{"formula": "Ti3Ta3Al2C4", "sg": "P-3m1", "case": "Mo substituting for Ta (6-fold site), 1 in 12", "xc": "DFT-r2SCAN", "density of states within about 0.4 eV of the Fermi level [states/eV per atom]": 0.294}
{"formula": "Hf2CN", "sg": "No. 166", "case": "neutral v(Hf) defect, 28-atom supercell", "xc": "DFT-PBE", "density of states within about 0.4 eV of the Fermi level [states/eV per atom]": 0.149}
{"formula": "TaMoS3Se", "sg": "No. 156", "case": "neutral v(Mo) defect, 24-atom supercell", "xc": "PBE+D3(BJ)", "remark": "doubtful", "density of states within about 0.4 eV of the Fermi level [states/eV per atom]": 0.705}
{"formula": "Ga4Al3BN4As4", "sg": "No. 156", "xc": "DFT (LDA)", "density of states within about 0.4 eV of the Fermi level [states/eV per atom]": 0.115}
{"formula": "TaNbCN", "sg": "R3m", "case": "Zr substituting for Nb, 1 in 7", "xc": "DFT-PBE", "density of states within about 0.4 eV of the Fermi level [states/eV per atom]": 0.317}
{"formula": "zinc-blende InBi", "case": "Sn(In) defect, 1 of 16 replaced", "xc": "DFT-PBEsol", "density of states within about 0.4 eV of the Fermi level [states/eV per atom]": 0.172}
{"formula": "ScTiN2", "sg": "No. 59", "case": "neutral v(N) defect (next to 2 Sc and 4 Ti), 32-atom supercell", "xc": "DFT (LDA)", "density of states within about 0.4 eV of the Fermi level [states/eV per atom]": 0.323}
{"formula": "CaCu2O3", "sg": "No. 59", "case": "Li(Cu) defect, 1 of 8 replaced", "xc": "PBE+D3(BJ)", "density of states within about 0.4 eV of the Fermi level [states/eV per atom]": 0.264}
{"formula": "InAl3N2As2", "sg": "Pm", "xc": "DFT-PBE", "density of states within about 0.4 eV of the Fermi level [states/eV per atom]": 0.129}
{"formula": "Li2ZrRh4Bi", "sg": "R-3m", "case": "Ag substituting for Rh (14-fold site), 6.25% Ag", "xc": "DFT (LDA)", "density of states within about 0.4 eV of the Fermi level [states/eV per atom]": 0.364}
{"formula": "Na4MgAu", "sg": "I422", "case": "Li substituting for Mg, 1 in 4", "xc": "BLYP", "density of states within about 0.4 eV of the Fermi level [states/eV per atom]": 0.377}
{"formula": "YB2C2", "sg": "No. 127", "experiment": "shear modulus 87 GPa (polycrystal), Young's modulus 207 GPa (polycrystal)", "xc": "DFT-r2SCAN", "density of states within about 0.4 eV of the Fermi level [states/eV per atom]": 0.169, "shear modulus (Hill average) [GPa]": 130.7, "Young's modulus (Hill average) [GPa]": 316.9, "elastic constant C11 [GPa]": 524.8, "elastic constant C12 [GPa]": 215.4, "elastic constant C13 [GPa]": 38.79}
{"formula": "ThCr2Si2", "sg": "No. 139", "experiment": "ordered moment 1.2 μB (for Cr, give or take 0.15, at 1.5 K, by neutron diffraction, on a powder)", "xc": "optB88-vdW", "density of states within about 0.4 eV of the Fermi level [states/eV per atom]": 0.838, "largest spin moment on one atom [μB]": 2.197}
{"formula": "TiPdGe", "sg": "No. 157", "case": "neutral v(Ge) defect (next to 6 Pd and 3 Ti), 27-atom supercell", "xc": "DFT-r2SCAN", "density of states within about 0.4 eV of the Fermi level [states/eV per atom]": 0.614}
{"formula": "HfTaC2", "sg": "No. 166", "xc": "DFT-PBE", "density of states within about 0.4 eV of the Fermi level [states/eV per atom]": 0.250}
{"formula": "LiBSTe", "sg": "No. 25", "xc": "r²SCAN+rVV10", "density of states within about 0.4 eV of the Fermi level [states/eV per atom]": 0.169}
{"formula": "alpha-Ta2C", "sg": "No. 164", "xc": "WC", "density of states within about 0.4 eV of the Fermi level [states/eV per atom]": 0.274}
{"formula": "TaCrAlC", "sg": "No. 164", "xc": "DFT (LDA)", "remark": "doubtful: the average over energy may be far from the value at the Fermi level itself, and can even change the other way", "density of states within about 0.4 eV of the Fermi level [states/eV per atom]": 0.611}
{"formula": "ordered Ga0.25Al0.75", "sg": "No. 65", "xc": "DFT-PBE", "density of states within about 0.4 eV of the Fermi level [states/eV per atom]": 0.392}
{"formula": "rock-salt HfN", "sg": "No. 225", "case": "neutral C(i) defect, 32-atom supercell", "xc": "DFT-r2SCAN", "density of states within about 0.4 eV of the Fermi level [states/eV per atom]": 0.260}
{"formula": "ordered Sn0.25Ge0.75", "sg": "No. 156", "xc": "MS2", "density of states within about 0.4 eV of the Fermi level [states/eV per atom]": 0.088}
{"formula": "Si4CGe3", "sg": "P1", "case": "N substituting for C, 1 in 4", "xc": "DFT-PBE", "density of states within about 0.4 eV of the Fermi level [states/eV per atom]": 0.128}
{"formula": "Pt2Ru3", "sg": "No. 139", "case": "-0.8% biaxial strain in the (001) plane", "xc": "DFT-PBEsol", "density of states within about 0.4 eV of the Fermi level [states/eV per atom]": 1.083}
{"formula": "Na6HgSb", "sg": "No. 187", "case": "In(Sb) defect, 1 of 6 replaced", "xc": "DFT-PBEsol", "density of states within about 0.4 eV of the Fermi level [states/eV per atom]": 0.374}